Calculated properties

Task: estimate the DFT (PBE) result for 8H-ZnS (under uniaxial strain of +4.5% in the [0001] direction, other dimensions fixed).
Answer: mean distance to the nearest neighbour 2.382 Å, shortest distance from S to its first shell of neighbours 2.381 Å and longest distance from S to its first shell of neighbours 2.432 Å

Q: What does DFT (PBE) give for InAlCdO4 (R3m)?
A: The volume is 13 Å³ per atom.

Task: estimate the DFT (PBEsol) result for lanthanum ruthenium gallium oxide (La2RuGaO6) (#123) (at 3 GPa).
Answer: volume 12 Å³ per atom

Q: What does r2SCAN+D3(BJ) give for SrGeTeSe6 (#149) (remark: doubtful)?
A: The density of states within about 0.2 eV of the Fermi level is 0.232 states/eV per atom.

Q: What does GW (G0W0@PBEsol) give for rhombohedral TiBaO3 ((0001) plane strained biaxially by +2%)?
A: The calculated smallest direct gap is 4.912 eV.
Experimentally, unstrained TiBaO3 (tetragonal, P4mm) has a smallest direct gap of 3.05 eV (single crystal, 298 K, from k^2 extrapolation, optical absorption edge).

Q: What does DFT (LDA) give for AlB7N8 (Imm2)?
A: The calculated smallest direct gap is 2.733 eV.

Q: What does DFT (PBEsol) give for LaIr5 (P6/mmm)?
A: The volume is 17 Å³ per atom.
Experimentally, LaIr5 (P6/mmm) has a volume of 17.63 Å³/atom (diffraction).

Task: estimate the DFT (PBE) result for calcium tin oxide (Ca2SnO4) (#55).
Answer: calculated smallest direct gap 2.970 eV
Measurements on it find a band gap of 5.05 eV.

Q: What does MACE-MPA-0 (machine-learned potential) give for Ni4Pt3Ge3Si (#156) ((0001) in-plane biaxial strain of +1.6%, no out-of-plane cell relaxation)?
A: The energy relative to the unstrained cell is 7.530 meV/atom and the mean in-plane stress, positive in tension is 4.946 GPa.

Q: What does mBJ give for RbSO2F (#11) ((001) in-plane biaxial strain of +2%, no out-of-plane cell relaxation) (remark: doubtful)?
A: The hole mass (harmonic mean over directions) is 7.274 m_e.

Q: What does DFT (LDA) give for GaInNAs (#160)?
A: The density of states within about 0.2 eV of the Fermi level is 0.103 states/eV per atom, the shear modulus (Hill average) is 40.35 GPa, the Young's modulus (Hill average) is 106.3 GPa, the elastic constant C11 is 162.1 GPa, the elastic constant C12 is 71.08 GPa and the elastic constant C13 is 54.51 GPa.

Task: estimate the DFT (PBEsol) result for TaMo2WAs6 (Cm) (+1.5% uniaxial strain along [010]).
Answer: density of states within about 0.2 eV of the Fermi level 0.425 states/eV per atom, energy relative to the unstrained cell 1.191 meV/atom and uniaxial stress, positive in tension 1.844 GPa